{"compound": "In5GaSe5S", "space_group": "P3m1", "system": "+1.5% uniaxial strain along [1-100]", "method": "SevenNet-l3i5+D3(BJ) (machine-learned potential)", "cell volume per atom [Å³ per atom]": 28.4}
{"compound": "Li7Mg", "space_group": "P-6m2", "system": "+1.6% biaxial strain in the (0001) plane", "method": "LDA", "remark": "doubtful: the k-mesh, or the interpolation on it, may be too coarse", "cell volume per atom [Å³ per atom]": 19.3}
{"compound": "Sr2ZrTiO6", "space_group": "I4/m", "system": "-2.25% uniaxial strain along [110]", "method": "rigid-ion Morse (force field)", "cell volume per atom [Å³ per atom]": 13.0}
{"compound": "Hf3TiCN3", "space_group": "P4mm", "system": "-1% biaxial strain in the (110) plane", "method": "r2SCAN", "cell volume per atom [Å³ per atom]": 11.2}
{"compound": "NbSi4C3Ge2", "space_group": "P3m1", "method": "PBEsol", "cell volume per atom [Å³ per atom]": 13.7}
{"compound": "Cs2Pb2Cl3I3", "space_group": "P-4m2", "system": "at 1.5 GPa", "method": "PET-MAD-S 1.6 (machine-learned potential)", "cell volume per atom [Å³ per atom]": 41.2}
{"compound": "Bi4AsO4I", "space_group": "C2/m", "method": "PBEsol", "cell volume per atom [Å³ per atom]": 19.5}
{"compound": "B2 SiRu", "method": "PBEsol", "cell volume per atom [Å³ per atom]": 12.3}
{"compound": "RbF", "space_group": "P63/mmc", "method": "MS2", "cell volume per atom [Å³ per atom]": 27.8, "experimental value": "RbF (Fm-3m): volume = 22.43 Å³/atom (diffraction)"}
{"compound": "Ge2SSe", "space_group": "Pmn21", "method": "rev-vdW-DF2", "cell volume per atom [Å³ per atom]": 22.3}
{"compound": "Ga3AlPSb3", "space_group": "Cm", "method": "PBE", "cell volume per atom [Å³ per atom]": 27.5}
{"compound": "HfZrTiS6", "space_group": "P3m1", "method": "PBE+D3(BJ)", "cell volume per atom [Å³ per atom]": 20.5}
{"compound": "CdMgAl4O8", "space_group": "F-43m", "method": "PBE", "cell volume per atom [Å³ per atom]": 10.3}
{"compound": "cubic Laves phase ZrNi2", "method": "RPBE", "cell volume per atom [Å³ per atom]": 14.5, "experimental value": "volume = 13.84 Å³/atom (diffraction)"}
{"compound": "ZrSe2", "space_group": "P42/nmc", "method": "PBE", "cell volume per atom [Å³ per atom]": 24.3}
{"compound": "BiIn3Se2Te4", "space_group": "Imm2", "method": "PBEsol", "cell volume per atom [Å³ per atom]": 28.3}
{"compound": "Al4P2AsSb", "space_group": "Pmm2", "system": "at 6 GPa", "method": "GFN1-xTB (tight binding)", "cell volume per atom [Å³ per atom]": 20.6}
{"compound": "CdSnSb2", "space_group": "I-42d", "method": "r2SCAN", "cell volume per atom [Å³ per atom]": 35.0}
{"compound": "Ga5AlP6", "space_group": "Cm", "method": "GFN1-xTB (tight binding)", "cell volume per atom [Å³ per atom]": 22.3}
{"compound": "ScInAlN3", "space_group": "P3m1", "method": "PET-OMat-S (machine-learned potential)", "cell volume per atom [Å³ per atom]": 11.0}
{"compound": "Nb3Mo3C4", "space_group": "P4mm", "system": "at 5 GPa", "method": "r2SCAN", "cell volume per atom [Å³ per atom]": 12.1}
{"compound": "hcp Cu", "system": "at 3 GPa", "method": "GFN1-xTB (tight binding)", "cell volume per atom [Å³ per atom]": 13.5, "experimental value": "Cu (Fm-3m) at ambient pressure: volume = 11.58 Å³/atom (diffraction)"}
{"compound": "fluorite CdF2", "space_group": "Fm-3m", "method": "revPBE", "cell volume per atom [Å³ per atom]": 14.1, "experimental value": "volume = 13.03 Å³/atom (diffraction)"}
{"compound": "eta2-AlCu", "system": "started as P-1", "method": "LDA", "cell volume per atom [Å³ per atom]": 13.2, "experimental value": "volume = 14.03 Å³/atom (diffraction)"}
{"compound": "CdZnGe4O10", "space_group": "Amm2", "system": "-0.8% biaxial strain in the (001) plane", "method": "PBEsol", "cell volume per atom [Å³ per atom]": 11.2}
{"compound": "Al4TeSe2S", "space_group": "P3m1", "system": "-1.5% biaxial strain in the (0001) plane", "method": "PBE+D2", "cell volume per atom [Å³ per atom]": 24.6}
{"compound": "Sn3Sb4", "space_group": "P63/m", "system": "at 1.5 GPa", "method": "MACE-MPA-0 (machine-learned potential)", "remark": "doubtful: the cell's symmetry or starting geometry may have kept it from a lower structure", "cell volume per atom [Å³ per atom]": 28.3}
{"compound": "Au5Cu3Sn8", "space_group": "C2/m", "system": "+0.75% biaxial strain in the (001) plane", "method": "r2SCAN", "cell volume per atom [Å³ per atom]": 21.4}
{"compound": "RbYV2O6", "space_group": "P4/mmm", "method": "PBE", "cell volume per atom [Å³ per atom]": 11.4}
{"compound": "GeSc2SeTe3", "space_group": "Imm2", "system": "+3% uniaxial strain along [001]", "method": "PBEsol", "cell volume per atom [Å³ per atom]": 27.3}
{"compound": "Mo2Ru5Co", "space_group": "Amm2", "system": "+2% biaxial strain in the (010) plane", "method": "MACE-MPA-0 (machine-learned potential)", "cell volume per atom [Å³ per atom]": 14.4}
{"compound": "CoFe", "space_group": "Imma", "method": "PBEsol", "cell volume per atom [Å³ per atom]": 10.7, "experimental value": "CoFe (Pm-3m): volume = 11.66 Å³/atom (diffraction)"}